Calculations on orthorhombic Al4PtRh3 (Pmmm) with DFT-r2SCAN yield a theoretical density of 9.390 g/cc, an average nearest-neighbour interatomic distance of 2.584 Å, a cell parameter a of 3.203 Å, a b-axis lattice constant of 4.108 Å, a lattice parameter c of 8.220 Å and a mean distance between the Rh site and its first-shell neighbors of 2.734 Å.

With DFT-r2SCAN, we obtain for hexagonal InN2Zr3 (P63/mmc) (P = 16 GPa) a volumetric strain of -7.602 %.

Calculations on orthorhombic SiTi3 (Pmmn) with vdW-DF2 yield a theoretical energy band gap of 0.00 eV.

With PET-OMAD-S (machine-learned potential), we obtain for monoclinic Ag6AlSn3 (Cm) an arithmetic mean of the Voigt and Reuss shear moduli of 16.39 GPa, an E_VRH of 45.72 GPa, a Voigt-Reuss-Hill Poisson ratio ν_VRH of 0.395, a longitudinal sound speed in the polycrystalline material of 3.278 km s⁻¹, a polycrystalline shear wave velocity of 1.366 km s⁻¹ and a Debye temperature from elastic wave velocities of 171.0 K.

With DFT-PBEsol, we obtain for tetragonal Au4BaBi4 (I4/m) a bulk modulus of 49 GPa.

Calculations on tetragonal Ni9Sn2Zn (P4/mmm) (with the lattice vectors of Ni9ZnGa2) with DFT-PBEsol yield a theoretical energy band gap of 0.00 eV.

With HSE06+D3, we obtain for triclinic C18H4F4N4S4 (P-1) (P = 2 GPa) (remark: doubtful) an average electron effective mass of 1.71 m₀.

With DFT-r2SCAN, we obtain for orthorhombic Fe3MnPdPt (Pmm2) (remark: doubtful) a mean atomic volume of 13.7 A^3/atom.

Calculations on tetragonal Cu2S2Sr (I4/mmm) with DFT-r2SCAN yield a lowest optical phonon frequency at Γ (imaginary shown as negative) of 75.16 cm^-1.

With MN12-SX, we obtain for orthorhombic thiocyanogen (P212121) (with the lattice vectors of C2N2Se2) a theoretical minimum vertical band gap of 4.299 eV.

Calculations on monoclinic germanium dioxide (P21/c) with DFT-PBEsol (remark: doubtful) yield a directional harmonic mean hole mass ⟨1/m_h*⟩⁻¹ of 6.965 m₀.

With DFT-r2SCAN, we obtain for trigonal ytterbium oxysulfide (P-3m1) (P = 6 GPa) an average electron effective mass of 0.64 m₀.

With DFT-r2SCAN, we obtain for tetragonal AuPdSb4 (P4/mmm) (remark: without LO-TO splitting) a maximum zone-center phonon frequency (no LO-TO splitting) of 137 cm^-1.

Calculations on Hf2IrPdSi2 (P21/m) with optPBE-vdW yield a theoretical energy band gap of 0.00 eV.

Calculations on hexagonal InIr2Y (P63/mmc) with DFT-r2SCAN yield a theoretical density of 12.32 g/cc, an average nearest-neighbour interatomic distance of 2.688 Å, a cell parameter a of 4.539 Å, a lattice parameter c of 8.885 Å and an Ir-site bond length averaged over the 11 nearest neighbours of 2.958 Å.

With SOGGA, we obtain for Mo3S4 (R-3) (at 6 GPa) a mean atomic volume of 17.2 A^3/atom. Measurements on Mo3S4 (R-3) at ambient pressure find a volume of 18.99 Å³/atom (diffraction).